First-principles data

PBE+D3(BJ) gives LiCH3O3 (space group Pna2_1, orthorhombic) ((001) in-plane biaxial strain of -0.5%) (remark: without LO-TO splitting) a highest Γ-point phonon frequency of 3387 1/cm. DFT (r2SCAN) predicts that V3Mn (space group Cmmm, orthorhombic) (uniaxially strained by +1.2% along [001]) has a calculated bandgap of 0.00 eV. PET-OMAD-S (machine-learned potential) predicts that YSc2GaN4 (space group C2/m, monoclinic) has a volume of 11.6 Å³ per atom. DFT (LDA) gives GeSi2N4 (space group Pm, monoclinic) ((100) in-plane biaxial strain of -2.4%) a first-shell Si bond distance (max.) of 1.747 Å and a (100) out-of-plane strain of 1.876 %. PET-OMat-S (machine-learned potential) predicts that TaNbRe2 (space group C2/m, monoclinic) has a volume of 16.5 Å³ per atom. SevenNet-0+D3(BJ) (machine-learned potential) gives RbAgS (space group I4/mmm) a lowest optical-branch frequency at the BZ center (negative for an imaginary mode) of 10.41 1/cm. In experiments on Mg2SiO4 (spinel, Fd-3m), the highest zone-centre phonon is 837 cm⁻¹ (powder, micro-Raman). rigid-ion Morse (force field) predicts that magnesium orthosilicate (Mg2SiO4) (space group P-3m1, trigonal) (remark: without LO-TO splitting) has a highest Γ-point phonon frequency of 889 1/cm. When PbF2 (Fm-3m) is measured, the static permittivity is 29.3 (cubic, temperature doubtful, printed as about 20 K). DFT-PBE predicts that lead difluoride (PbF2) (space group Fm-3m, cubic) has an εs of 34.8. PET-MAD-S 1.6 (machine-learned potential) predicts that Sc2In3AlN6 (space group Amm2, orthorhombic) (uniaxially strained by +3% along [010]) has a volume of 11.7 Å³ per atom. DFT-PBEsol predicts that RhCo4 (space group R-3m, rhombohedral) (+1.5% strain along [0001], no Poisson relaxation) has a mean nearest-neighbour distance of 2.466 Å, a minimum first-shell distance around Co of 2.450 Å and a first-shell Co bond distance (max.) of 2.611 Å. LDA (VWN) predicts that 1T-tantalum(IV) sulfide has a DOS near EF (about ±0.2 eV) of 0.472 states/eV per atom and an avg. Fermi velocity vF of 5.546 10⁵ m/s. DFT-PBEsol predicts that TaNbC2 (space group P4/mmm, tetragonal) has a volume of 11.0 Å³ per atom. Measurements on KAuO2 (Pmmm) find a volume of 15.75 Å³/atom (diffraction). PET-OMat-S (machine-learned potential) gives KAuO2 (space group Cmcm) a volume of 20.6 Å³ per atom. PBE+D3 gives CsPbBr2I (space group P4/mmm) a calculated bandgap of 1.36 eV. DFT-PBEsol gives W2Mo2S7Se (space group P3m1, trigonal) (+2% biaxial (0001) strain at constant perpendicular cell length) a calculated smallest valence-to-conduction band gap at the same k-point of 0.808 eV. SevenNet-0 (machine-learned potential) predicts that CoCuZn4Hg4 (space group Cmm2) (-3.6% uniaxial strain along [100]) has an energy difference ΔE with respect to the unstrained lattice of 5.163 meV per atom and a uniaxial tensile stress (negative in compression) of -2.248 GPa.